First-principles data

Bi₂CaO₆ in #162
functional: LDA
effective mass of electrons: 0.32 m0

NTa in #194
functional: r²SCAN
theoretical density: 15.06 g cm⁻³
average distance from each atom to its closest neighbor: 2.231 angstrom
a: 2.904 angstrom
c-axis lattice parameter: 5.885 angstrom
average distance from Ta to its 6 nearest neighbors: 2.231 angstrom
experiment: a = 3.048, c = 4.918 Å (diffraction); NTa (phase not stated): density 14.1 g/cm³ (X-ray density)

AgCdCuSe₄Si in #82
functional: HSE06
volume: 24.2 A^3/atom

Mg₂N₄SiSn in #121
functional: PET-OMat-S+D3(BJ) (machine-learned potential)
volume: 12.1 A^3/atom